monoclinic ordered Sr0.2Ca0.8O (C2/m), (010) facet, 5.1 Å film
functional: DFT-LDA
remark: doubtful: it includes the strain energy of another functional's geometry
surface energy γ: 1.97 J/m²

tetragonal Ru2LaGeSi (I4mm), (100) facet, 8.5 Å film
functional: r2SCAN meta-GGA
DOS within ~0.2 eV of E_F: 0.764 states/eV per atom

cubic hafnium pyrovanadate (Pa-3), Re-for-vanadium substitution, 1 in 8
functional: r2SCAN meta-GGA
total spin moment m_s of the cell: 2 Bohr magnetons
largest atomic spin magnetic moment: 0.600 Bohr magnetons

β-tungsten monoboride, (100) facet, 6.3 Å film
functional: HSE06 hybrid DFT
remark: doubtful: it includes the strain energy of another functional's geometry
surface energy γ: 4.02 J/m²

tetragonal Mn2YGe2 (I4/mmm), neutral Ge interstitial, 25-atom cell, from the pure elements
functional: PET-OMat-S (machine-learned potential)
formation energy E_f: 3.40 eV

FeSi-type ruthenium monosilicide (P213)
functional: r2SCAN meta-GGA
lattice parameter a: 4.708 angstrom
experimental value: a = 4.701 Å (powder)

rhombohedral Zn4Cd3Te7 (R3m)
functional: r2SCAN meta-GGA
lattice parameter a: 4.447 angstrom
unit-cell parameter c: 76.89 angstrom

orthorhombic Sn2Pb2SeS2Te (Amm2)
functional: r²SCAN+rVV10
density ρ: 7.012 g cm⁻³
nearest-neighbor distance averaged over all atoms: 2.748 angstrom
lattice parameter a: 8.617 angstrom
cell length b: 4.262 angstrom
unit-cell parameter c: 11.90 angstrom
mean nearest-neighbour distance of S: 2.536 angstrom

AuPtTi, thin (001)-oriented layer, about 8 Å thick (on the ordered crystal's own axes), with Zn for the outermost Au
functional: BEEF-vdW
calculated band-gap energy: 0.00 eV

rhombohedral Sc2SiTe (R-3m)
functional: GGA-PBEsol
remark: without LO-TO splitting
ω_max(Γ): 322 1/cm

rhombohedral cadmium sulfide (CdS) (R3m), (11-20) facet, 4.1 Å film
functional: HSE06 hybrid DFT
electron affinity (EA): 3.47 eV
experimental value: CdS (P63mc): electron affinity = 4.5 eV (n-type)

trigonal TaWVC3 (P3m1)
functional: r2SCAN meta-GGA
DOS within ~0.4 eV of E_F: 0.477 states/eV per atom

hexagonal Na2K (P63/mmc)
functional: GGA-PBEsol
DOS within ~0.4 eV of E_F: 0.572 states/eV per atom

hexagonal CuAuZr (P-6m2), Pd-for-Au substitution, 16.7% Pd
functional: DFT-LDA
DOS within ~0.4 eV of E_F: 0.667 states/eV per atom

monoclinic SnGe5 (P21/m)
functional: r2SCAN meta-GGA
smallest separation between two non-hydrogen atoms: 2.444 angstrom

orthorhombic Cu2MgSiS2Se2 (Fmm2)
functional: LAK
remark: doubtful: it includes the strain energy of another functional's geometry
enthalpy of formation: -0.77 eV per atom